Simulation summary

Q: What does r2SCAN give for hexagonal CoGeMn (P6_3mc, #186)?
A: The E_form is -0.2 eV/atom.

Q: What does r2SCAN give for trigonal Fe2Mg5O8 (P-3m1, #164)?
A: The total magnetic moment per atom is 0.0 μ_B/atom.

Task: estimate the r2SCAN result for the hexagonal Hf2Ni9Zr (10-12) surface (P6_3/mmc, #194) (NM calculation).
Answer: work function Φ 4.4 eV

Q: What does r2SCAN give for the B2 AlNi (110) surface (NM calculation)?
A: The work function Φ is 4.8 eV.
Experimentally, it has a work function of 4.81 eV (CsCl structure (B2), (110) face, photoemission low-energy cutoff).

Q: What does r²SCAN+rVV10 give for hexagonal Co2RhSb3 (P6_3/mmc, #194)?
A: The E_form is -0.2 eV/atom.

Q: What does r²SCAN+U give for triclinic Fe3GaInO6 (P1, #1)?
A: The shear modulus of elasticity is 30 GPa and the modulus of elasticity is 84 GPa.

Q: What does HSE06 give for monoclinic CuMoO4 (C2/c, #15)?
A: The HSE06-calculated average altermagnetic (AM) splitting of opposite-spin bands is 0.043 eV.

Q: What does r²SCAN+rVV10 give for monoclinic CoInIrS4 (C2/m, #12)?
A: The theoretical lowest direct bandgap is 0.44 eV.